## triclinic SnSeTe in P1, No. 1
HSE06+D3(BJ) results
calculated band gap: 0.60 eV

## monoclinic C₆H₄N₂O₄ in P2₁/c, No. 14, at 4.5 GPa
HISS results
calculated band gap: 3.34 eV

## rhombohedral AgSbTe₂
DFT (PBEsol) results
density: 7.466 g/cc
mean nearest-neighbour distance: 2.966 Å
lattice parameter a: 4.280 Å
length of lattice vector c: 20.39 Å
d_min(Ag–any atom): 2.931 Å
measured: a = 4.295, c = 21.073 Å (neutron powder diffraction); AgSbTe2 (Fm-3m): density = 7.12 g/cm³ (composition may be Ag19Sb29Te52)

## cubic PtCo₄Fe in F-43m, No. 216, on the lattice of NbCo4Pt
DFT (PBEsol) results
mean nearest-neighbour distance: 2.472 Å
mean distance between the iron site and the 16 closest atoms: 2.772 Å

## tetragonal Y₄La in I4/m, No. 87
DFT (PBEsol) results
polycrystalline shear wave velocity: 2.075 km/s
elastic Debye temperature θD: 216.9 K

## monoclinic PtSnVSe₆ in Cm, No. 8, spins alternating (010) planes
HSE12 results
calculated band gap: 0.00 eV

## orthorhombic CdZn₂Te₃ in Cmc2₁, No. 36
DFT (PBEsol) results
K0: 47 GPa

## orthorhombic IrTaSi in Pnma, No. 62
DFT (r2SCAN) results
K0: 279 GPa